4H-SnS2 (P63mc), sheet, 3 layers; TPSS; computed VBM–CBM gap: 1.44 eV [experiment: bulk SnS2 (4-layer polytype, P63mc): band gap 2.22 eV (optical absorption)]